| Crystal | Space group | Case | lab value | Method | Result |
|---|---|---|---|---|---|
| Ge2Bi2Te5 | R3m | -0.5% uniaxial strain along [1-100] | unstrained Ge2Bi2Te5 (trigonal, P-3m1): density = 7.244 g/cm³ (calculated from lattice parameters) | rev-vdW-DF2 | lattice constant a 4.273 Å; lattice constant c 54.02 Å; density 6.983 g/cm³; mean distance to the nearest neighbour 2.983 Å; shortest distance from Bi to its first shell of neighbours 3.049 Å; longest distance from Bi to its first shell of neighbours 3.290 Å |
| Ag3Au2Eu | Cmmm | - | - | DFT-PBEsol | lattice constant a 5.553 Å; lattice constant b 9.551 Å; lattice constant c 4.581 Å; density 11.89 g/cm³; mean distance to the nearest neighbour 2.841 Å |
| Ge2HfO8Zr | I-4 | under biaxial strain of +3% in the (001) plane | - | DFT-PBE | lattice constant a 5.048 Å; lattice constant c 10.39 Å; density 6.814 g/cm³; mean distance to the nearest neighbour 1.883 Å; shortest distance from Hf to its first shell of neighbours 2.198 Å; longest distance from Hf to its first shell of neighbours 2.254 Å |
| AgI6K2Tl | Fm-3m | 2 GPa | - | DFT-PBE | lattice constant a 11.67 Å; density 4.813 g/cm³; mean distance to the nearest neighbour 3.119 Å; mean distance from the Tl site to its 6 nearest neighbours 2.985 Å |
| zinc-blende AlN | - | under biaxial strain of +1.5% in the (111) plane | unstrained AlN (point group 6mm, P63mc): density = 3.26 g/cm³; unstrained AlN (zincblende, F-43m): a = 4.36 Å | DFT-PBEsol | lattice constant a 4.414 Å; density 3.168 g/cm³; mean distance to the nearest neighbour 1.899 Å; shortest distance from N to its first shell of neighbours 1.899 Å; longest distance from N to its first shell of neighbours 1.915 Å; strain normal to the (111) plane -0.545 % |
| CuAu-ordered AlGaN2 | - | under biaxial strain of -1.5% in the (110) plane | - | DFT-PBE | lattice constant a 3.169 Å; lattice constant c 4.395 Å; density 4.695 g/cm³; mean distance to the nearest neighbour 1.913 Å; shortest distance from Ga to its first shell of neighbours 1.959 Å; longest distance from Ga to its first shell of neighbours 1.959 Å |
| FeNi2Pt | Pmma | uniaxially strained by +2.4% along [100] | - | DFT-PBEsol | lattice constant a 5.361 Å; lattice constant b 3.493 Å; lattice constant c 5.156 Å; density 12.67 g/cm³; mean distance to the nearest neighbour 2.461 Å; shortest distance from Fe to its first shell of neighbours 2.385 Å |
| BeHgTe4Zn2 | Pm | under biaxial strain of +4.5% in the (001) plane | - | DFT-PBEsol | lattice constant a 7.364 Å; lattice constant b 4.460 Å; lattice constant c 7.181 Å; density 5.991 g/cm³; mean distance to the nearest neighbour 2.597 Å; shortest distance from Hg to its first shell of neighbours 2.798 Å |
| LaYSc2O6 | R3 | - | - | DFT-PBEsol | lattice constant a 5.779 Å; lattice constant c 14.82 Å; density 4.809 g/cm³; mean distance to the nearest neighbour 2.137 Å |
| Ca5OSe4 | I4/mmm | - | - | DFT-PBEsol | lattice constant a 4.072 Å; lattice constant c 28.15 Å; density 3.786 g/cm³; mean distance to the nearest neighbour 2.676 Å |
| Ge5SiSn2 | P3m1 | uniaxially strained by +0.75% along [0001] | - | DFT-PBEsol | lattice constant a 4.140 Å; lattice constant c 13.69 Å; density 5.137 g/cm³; mean distance to the nearest neighbour 2.493 Å; shortest distance from Ge to its first shell of neighbours 2.431 Å; longest distance from Ge to its first shell of neighbours 2.670 Å |
| Br2SeSi | C2/m | - | - | rev-vdW-DF2 | lattice constant a 14.86 Å; lattice constant b 3.289 Å; lattice constant c 9.579 Å; density 4.225 g/cm³; mean distance to the nearest neighbour 2.357 Å; β of the conventional cell 116.4 ° |
| CdSeTeZn | P3m1 | under biaxial strain of +0.5% in the (0001) plane | - | DFT-PBEsol | lattice constant a 4.285 Å; lattice constant c 7.107 Å; density 5.647 g/cm³; mean distance to the nearest neighbour 2.593 Å; shortest distance from Te to its first shell of neighbours 2.628 Å; longest distance from Te to its first shell of neighbours 2.748 Å |
| AlGaInN3 | P3m1 | uniaxially strained by +1.2% along [0001] | - | DFT-PBEsol | lattice constant a 3.258 Å; lattice constant c 16.26 Å; density 5.632 g/cm³; mean distance to the nearest neighbour 1.971 Å; shortest distance from N to its first shell of neighbours 1.879 Å; longest distance from N to its first shell of neighbours 2.188 Å |
| GeSiO4 | P-421m | at 2.5 GPa | - | DFT-r2SCAN | lattice constant a 4.279 Å; lattice constant c 5.552 Å; density 5.380 g/cm³; mean distance to the nearest neighbour 1.787 Å; mean distance from the Ge site to its 6 nearest neighbours 1.872 Å |
| AgLiSb2Cl12 | R-3m | at 5 GPa | - | DFT-PBEsol | lattice constant a 6.699 Å; lattice constant c 33.27 Å; density 3.019 g/cm³; mean distance to the nearest neighbour 2.362 Å; mean distance from the Cl site to its first shell of neighbours 2.355 Å |
| Li3NaNi4O8 | C2/m | - | - | PBE+U | lattice constant a 10.11 Å; lattice constant b 5.866 Å; lattice constant c 5.928 Å; β of the conventional cell 125.1 ° |
| Mo2NiPt4Si5 | Pm | - | - | DFT-r2SCAN | lattice constant a 5.485 Å; lattice constant b 3.421 Å; lattice constant c 9.376 Å; density 11.06 g/cm³; mean distance to the nearest neighbour 2.424 Å; β of the conventional cell 91.66 ° |
| Pb3Cd2Se5 | C2/m | - | - | DFT-r2SCAN | lattice constant a 13.20 Å; lattice constant b 6.065 Å; lattice constant c 9.377 Å; density 7.653 g/cm³; mean distance to the nearest neighbour 2.863 Å; β of the conventional cell 134.1 ° |
| Rb2PtS2 | Immm | +3% biaxial strain in the (001) plane | Rb2PtS2 (Immm): a = 3.64, b = 7.33, c = 9.87 Å (diffraction, on the paper's own axes) | DFT-PBE | lattice constant a 3.799 Å; lattice constant b 7.597 Å; lattice constant c 9.881 Å; density 5.009 g/cm³; mean distance to the nearest neighbour 2.818 Å; shortest distance from S to its first shell of neighbours 2.426 Å |
| La3Mn3Sb4 | Fdd2 | - | - | DFT-PBE | lattice constant a 14.24 Å; lattice constant b 14.29 Å; lattice constant c 10.02 Å |
| Fe2NNi2 | P4/mmm | under biaxial strain of +2.4% in the (001) plane | - | DFT-PBE | lattice constant a 3.844 Å; lattice constant c 3.742 Å; density 7.302 g/cm³; mean distance to the nearest neighbour 2.054 Å; shortest distance from Fe to its first shell of neighbours 1.871 Å; longest distance from Fe to its first shell of neighbours 2.718 Å |
| HfZrMo2N4 | P-6m2 | +1% biaxial strain in the (0001) plane | - | DFT-PBE | lattice constant a 2.994 Å; lattice constant c 23.27 Å; density 9.515 g/cm³; mean distance to the nearest neighbour 2.220 Å; shortest distance from Hf to its first shell of neighbours 2.321 Å; longest distance from Hf to its first shell of neighbours 2.322 Å |
| Ta3FeS6 | P6322 | spins ferromagnetic | Ta3FeS6 (ordered 2s-NbS2 superstructure, P6322): a = 5.739, c = 12.289 Å (X-ray powder diffraction) | DFT-PBE | lattice constant a 5.738 Å; lattice constant c 11.68 Å; density 7.888 g/cm³; mean distance to the nearest neighbour 2.361 Å |